Simulation summary

r²SCAN predicts that GaIn2N2As (Imm2) (remark: doubtful) has a θ_D from elastic constants of 365.1 K.
r²SCAN gives SnSi4C2Ge3 (Cm) (+2% equibiaxial strain in (001), other strain components zero) a nearest-neighbor distance averaged over all atoms of 2.105 angstrom, a d_min(Si–first shell) of 1.909 angstrom and a distance from silicon to the furthest atom in its first coordination sphere of 2.123 angstrom.
PBE gives MnHfSr2O6 (P4/mmm) (remark: not the ground state; doubtful) a DOS within ~0.2 eV of E_F of 0.134 states/eV per atom and a spin polarization ratio near the Fermi energy of 89.09 %.
HSE06 predicts that HfSrO3 (P4mm) has a calculated bandgap of 5.32 eV. In experiments on HfSrO3 (cubic perovskite, Pm-3m), the band gap is 6.1 eV.
PBEsol predicts that LuScO3 (R3m) (on the lattice of InScO3) has a nearest-neighbor distance averaged over all atoms of 2.076 angstrom and a mean bond length between the Lu site and its 6 nearest neighbours of 2.234 angstrom.
PBEsol gives Hf2MgO5 (Cmcm) (+0.5% equibiaxial strain in (010)) (remark: doubtful) an orientationally averaged effective hole mass (harmonic average) of 1.024 m₀.
PBE predicts that PdAl2Si2 (P-3m1) (remark: doubtful: it includes the strain energy of another functional's geometry) has a formation enthalpy of -0.05 eV per atom.
rev-vdW-DF2 gives ZrN (P63/mmc) (+0.5% strain applied along the [0001] axis) an atomic volume of 12.2 Å^3/atom. When unstrained ZrN (Fm-3m) is measured, the volume is 11.99 Å³/atom (diffraction).
r²SCAN predicts that C11b Ni2Ta (+2.25% equibiaxial strain in (100)) has a DOS within ~0.2 eV of E_F of 0.420 states/eV per atom, an avg. Fermi velocity v_F of 4.254 10⁵ m/s, an elastic strain energy of 8.691 meV per atom and an average in-plane stress (σ_xx + σ_yy)/2 (tensile > 0) of 4.967 GPa.
PBEsol predicts that NiPd2Mn (Pmm2) (under +1.8% shear between [100] and [010]) (remark: doubtful) has a spin polarization ratio near the Fermi energy of -12.39 %.
PBE gives SnFe2PbO6 (P4/mmm) an atomic volume of 11.5 Å^3/atom.
revPBE+D3(BJ) gives Na2CO3 (C2/m) an atomic volume of 11.4 Å^3/atom. When Na2CO3 (C2/m) is measured, the volume is 11.52 Å³/atom (diffraction).
PBEsol gives W2NbSi6 (C222) (+3% strain applied along the [100] axis) a distance from silicon to the furthest atom in its first coordination sphere of 2.799 angstrom and an avg. transverse strain ε_T of -0.486 %.
PBE gives MnEuO2 (R-3m) (+1% equibiaxial strain in (0001)) (remark: not the ground state) a strain perpendicular to the (0001) plane of -0.859 %.
LAK gives TiNbSi2 (Cmmm) (+2.4% biaxial strain in the (001) plane) an atomic volume of 16.0 Å^3/atom.
PET-OMAD-S (machine-learned potential) gives OsHfSi (P-62m) (-1.2% strain applied along the [11-20] axis) an elastic strain energy of 2.118 meV per atom and an axial stress under uniaxial loading (tensile positive) of -3.625 GPa.